When Hf3O (P-31c, #163) is calculated with r2SCAN meta-GGA, the theoretical VBM–CBM gap is 0.00 eV.
In the lab, unstrained AuLuSi (P-6m2) shows a volume of 18.79 Å³/atom (diffraction). We ran r2SCAN meta-GGA on AuLuSi (P-6m2, #187) (under uniaxial strain of +2.25% in the [0001] direction) and found that its cell volume per atom is 19.3 Å³ per atom.
We ran PET-OMAD-S (machine-learned potential) on Fe2Zr2Ta3 (C2/m, #12) ((001) in-plane biaxial strain of +1.2%) and found that its cell volume per atom is 17.1 Å³ per atom.
When Ti5Si (P-62m) (at 5 GPa) is calculated with AM05, the DOS within ~0.2 eV of EF is 1.072 states/eV per atom.
When Ga2HgZnBa (Imm2, #44) is calculated with DFT (PBEsol), the bulk modulus is 53 GPa.
Experiment gives SnSe (Pnma) a refractive index of 3.9 (orthorhombic distorted rock salt, 300 K). When orthorhombic SnSe (Pnma, #62) is calculated with HSE06 hybrid DFT, the energy at which optical absorption first reaches 10 per micrometre is 1.779 eV, the reflectance R at λ = 589 nm is 46.05 %, the index of refraction at 589 nm is 4.979, the k at 589 nm is 1.079, the index of refraction at 193 nm is 1.218 and the k at 193 nm is 2.486.
When ZrHf4S9Te (P3m1, #156) is calculated with optB88-vdW, the DOS within ~0.4 eV of EF is 0.166 states/eV per atom.
We ran MACE-MPA-0 (machine-learned potential) on SnCdZn5O7 (R3m) (remark: without LO-TO splitting) and found that its highest-frequency Γ mode without LO–TO splitting is 540 cm⁻¹.
When Rh2CoFe5 (I4/mmm, #139) ((001) in-plane biaxial strain of -0.75%) is calculated with HSE06 hybrid DFT, the theoretical VBM–CBM gap is 0.00 eV.
When Hg3AuCa (I4mm, #107) (at the lattice parameters of CaAuZn3) is calculated with vdW-DF3-opt2, the DOS within ~0.2 eV of EF is 0.380 states/eV per atom.
When Ga4SeS3 (Pm, #6) is calculated with r2SCAN+D3(BJ), the cell volume per atom is 22.3 Å³ per atom.
When SnNiPtMn (F-43m, #216) (at 4 GPa) is calculated with PET-OMat-S (machine-learned potential), the cell volume per atom is 15.0 Å³ per atom.
We ran DFT (PBEsol) on In2Se (Fmm2, #42) and found that its theoretical VBM–CBM gap is 0.00 eV.
When GaIn3As2Sb2 (Pmm2, #25) is calculated with DFT-LDA, the isotropic shear modulus μ (Hill approximation) is 25.52 GPa, the E_Hill is 66.16 GPa, the Poisson's ratio (Voigt–Reuss–Hill average) is 0.296, the theoretical Vickers hardness (Hv, empirical model) is 3.854 GPa, the vL (polycrystal) is 3.918 km s⁻¹ and the aggregate shear-wave velocity VS is 2.108 km s⁻¹.
When AgTa3 (Pm-3n, #223) is calculated with vdW-DF-cx, the theoretical VBM–CBM gap is 0.00 eV.
When W (Fd-3m, #227) (+2.25% biaxial strain in (001), no Poisson relaxation) is calculated with GFN1-xTB (tight binding), the strain energy per atom is 29.70 meV atom⁻¹ and the mean in-plane stress (negative in compression) is 10.38 GPa.
When Pt12CuMnTa2 (I4/mmm, #139) ((001) in-plane biaxial strain of +0.5%) is calculated with DFT (PBEsol), the magnetic moment per atom is 0.28 μ_B/atom.
When Ir4ScMg (F-43m, #216) is calculated with DFT (PBEsol), the cell volume per atom is 16.3 Å³ per atom.
We ran DFT-LDA on InFe2Ti (P4/mmm, #123) and found that its atomic orbital magnetic moment (most magnetic element) is 0.026 Bohr magnetons.
When GaIn5P6 (P3m1, #156) is calculated with r2SCAN meta-GGA, the unit-cell parameter a is 4.113 Å, the unit-cell parameter c is 20.33 Å, the density is 4.626 g/cm³, the average nearest-neighbor distance is 2.504 Å, the d_min(P–first shell) is 2.373 Å and the maximum first-shell P–neighbour separation r_max is 2.569 Å.
Measurements on SiC (cubic, F-43m) find a smallest direct gap of 6.0 eV (300 K). When 2H-SiC (P63mc) (started as wurtzite) is calculated with HSE06 hybrid DFT, the theoretical minimum direct energy gap is 5.089 eV.
We ran HSEsol on Rh3W (I4/mmm, #139) and found that its DOS within ~0.2 eV of EF is 0.426 states/eV per atom, its isotropic shear modulus μ (Hill approximation) is 183.7 GPa, its E_Hill is 468.3 GPa, its energy per atom referenced to the P63/mmc structure is 33.97 meV atom⁻¹, its Poisson's ratio (Voigt–Reuss–Hill average) is 0.275 and its vL (polycrystal) is 6.273 km s⁻¹.
We ran DFT (PBEsol) on KNaSe (P4/nmm) (remark: doubtful) and found that its directional harmonic mean hole mass ⟨1/mh*⟩⁻¹ is 1.288 m_e.
When Sn4Ge4SeSTe6 (P-1, #2) is calculated with AM05 (remark: doubtful: it includes the strain energy of another functional's geometry), the formation energy is -0.21 eV per atom.